fluorite thorium dioxide; revTPSS; isotropic shear modulus: 93.0 GPa; isotropic Young's modulus: 241 GPa; isotropic Poisson's ratio: 0.295; elastic constant C11: 362 GPa; elastic constant C12: 113 GPa; elastic constant C13: 113 GPa; vs lab value: shear modulus 100.6 GPa (ceramic, pore-free), Young's modulus 241 GPa, Poisson's ratio 0.297 (polycrystal, 298 K, resonance), C11 367 GPa (fluorite, single crystal), C12 106 GPa (fluorite, single crystal)
Hg3AsS4Br (space group P6_3mc, #186); B3LYP (remark: it relaxed far from the starting structure); calculated band gap: 2.79 eV; vs lab value: band gap 2.43 eV (optical absorption)
Cr2N (space group P-31m); HSEsol; calculated band gap: 0.00 eV; vs lab value: band gap 0 eV (metallic, no gap)
RbTiO(PO4) (rubidium titanyl phosphate) (space group Pna2_1, #33); vdW-DF3-opt2; lattice constant a: 12.979 Å; lattice constant b: 6.520 Å; lattice constant c: 10.560 Å; vs lab value: a = 12.995, b = 6.518, c = 10.582 Å (diffraction, on the paper's own axes)
hauerite (MnS2) (space group Pa-3); PBE+D3; volume: 13.6 Å³/atom; vs lab value: volume 18.76 Å³/atom (diffraction)
Ba2EuSbO6 (space group Fm-3m); GGA-PBEsol; lattice constant a: 8.477 Å; vs lab value: a = 8.489 Å
MgAl2O4 spinel (space group Fd-3m); BEEF-vdW; isotropic shear modulus: 99.1 GPa; isotropic Young's modulus: 251 GPa; isotropic Poisson's ratio: 0.267; elastic constant C11: 255 GPa; elastic constant C12: 142 GPa; elastic constant C13: 142 GPa; vs lab value: shear modulus 108.5 GPa (cubic), Young's modulus 260 GPa (ceramic), Poisson's ratio 0.27 (294 K, impulse excitation of vibration), C11 282.9 GPa (spinel, single crystal, MHz ultrasonics), C12 153 GPa (cubic, single crystal)
NASICON-type RbTi2(PO4)3; revPBE+D3; energy of formation: -2.45 eV/atom
MnGeP2 (space group I-42d); PBE+D3 (remark: D3 may have made this false); calculated least direct gap: 0.39 eV
InF3 (space group R-3c); r2SCAN+D3; lattice constant a: 5.202 Å; lattice constant c: 14.663 Å; vs lab value: a = 5.419, c = 14.43 Å (VF3 type)
MnP-type PtGe (space group Pnma); BEEF-vdW; energy of formation: -0.41 eV/atom; vs lab value: formation enthalpy -90.79 kJ/mol (direct synthesis calorimetry)
KClO4 (space group Pnma); r2SCAN+D3 (remark: of the electrons alone, at long wavelengths); refractive index: 1.49; birefringence: 0.00400; vs lab value: refractive index 1.4724 (at 589 nm, tabulated value at the sodium D line)
α-tin monoxide, structure relaxed with r2SCAN+rVV10; RPA (remark: from white Sn); energy of formation: -1.43 eV/atom; vs lab value: formation enthalpy -280.7 kJ/mol (298 K)
Co3Al2Si3O12 (space group Ia-3d); MS2; isotropic shear modulus: 93.2 GPa; isotropic Young's modulus: 240 GPa; isotropic Poisson's ratio: 0.285; elastic constant C11: 313 GPa; elastic constant C12: 121 GPa; elastic constant C13: 121 GPa
C15 GdAl2; HSE06 hybrid DFT; volume: 20.6 Å³/atom
scheelite strontium tungstate; revPBE; energy of formation: -2.56 eV/atom; vs lab value: formation enthalpy -1639 kJ/mol, or -2.832 eV/atom (298 K, Barin's thermochemical tables)